InAlN₂ (Pmc2₁, orthorhombic) by HSE06@PBE => computed electronic band gap 2.31 eV; vs lab value: Al0.5In0.5N (alloy, wurtzite, P63mc): optical gap 2.56 eV (film, sputtered on sapphire, degenerate n-type 10^20-10^21 cm-3, Burstein-Moss shifted)
MnZnS₂ (Cm, monoclinic) by r2SCAN+rVV10 => computed electronic band gap 2.10 eV
rock-salt GaAs (Fm-3m) by rSCAN => computed electronic band gap 0.00 eV; vs lab value: GaAs (F-43m): band gap 1.42 eV (298 K, direct)
ZrGe₂Si₃N₈ (Pm, monoclinic) by r2SCAN0 => computed electronic band gap 4.90 eV
VO2 (Fm-3m) by HSEsol => computed electronic band gap 0.00 eV; vs lab value: VO2 (P21/c): band gap 0.6 eV (298 K)
TiWSi₄ (Amm2, orthorhombic), ε_biax = -2.4% in the (001) plane by DFT (PBEsol) => computed electronic band gap 0.00 eV
Pb2SnTiO6 (P4/mmm) by HSE06 hybrid DFT => computed electronic band gap 3.06 eV
RhCo4Ag (P-6) by r2SCAN meta-GGA => computed electronic band gap 0.00 eV
Cs₂CuBiF₆ (Fm-3m, cubic) by HSE06 hybrid DFT => computed electronic band gap 2.70 eV
CdSnO₃ (R32, rhombohedral), ε_biax = +2% in the (11-20) plane by HSE06@PBE => computed electronic band gap 1.70 eV; vs lab value: unstrained CdSnO3 (Pnma): band gap 3.0 eV (powder)
Li₄TeO₅ (P-1, triclinic) by PBE0@PBE => computed electronic band gap 5.40 eV
Pb2Si2Ge3C (Fmm2) by DFT (PBE) => computed electronic band gap 0.00 eV
K₅AgSe₃ (P-62m, hexagonal) by HSE06 hybrid DFT => computed electronic band gap 1.90 eV
HfZr2CN2 (Imm2), +5.4% shear strain between [001] and [100] by DFT (PBE) => computed electronic band gap 0.00 eV
WAg (Pm-3m, cubic) by SCAN => computed electronic band gap 0.00 eV
zincblende CdTe, ε_biax = +1% in the (110) plane by DFT-LDA => computed electronic band gap 0.40 eV; vs lab value: unstrained CdTe (F-43m): band gap 1.44 eV (298 K)
Sr₂ZrHfO₆ (Amm2, orthorhombic), P = 2 GPa by GW (G0W0@PBE) => computed electronic band gap 5.12 eV
Li₄TaBiV₂O₁₂ (R3, rhombohedral), (0001) in-plane biaxial strain of +2.4%, no out-of-plane cell relaxation by mBJ => computed electronic band gap 2.18 eV
WMoO6 (Amm2) by GW (G0W0@PBE) => computed electronic band gap 2.82 eV
Li₂NbBiO₆ (R3, rhombohedral), (0001) in-plane biaxial strain of +3.6%, no out-of-plane cell relaxation by HSE06@PBE => computed electronic band gap 2.55 eV
Nb₂Si₃C₅ (P3m1, trigonal) by DFT-LDA => computed electronic band gap 0.00 eV
wurtzite InSb (P6₃mc, hexagonal), ε_biax = +0.5% in the (11-20) plane by r2SCAN meta-GGA => computed electronic band gap 0.00 eV; vs lab value: unstrained InSb (zinc blende, F-43m): band gap 0.17 eV (300 K, FTIR transmittance)
TiSiO₄ (C222₁, orthorhombic), with the lattice vectors of GeSiO₄ by r2SCAN meta-GGA => computed electronic band gap 4.60 eV
MoCr₃ (Cmmm, orthorhombic), +3% axial strain in the [010] direction by DFT (PBEsol) => computed electronic band gap 0.00 eV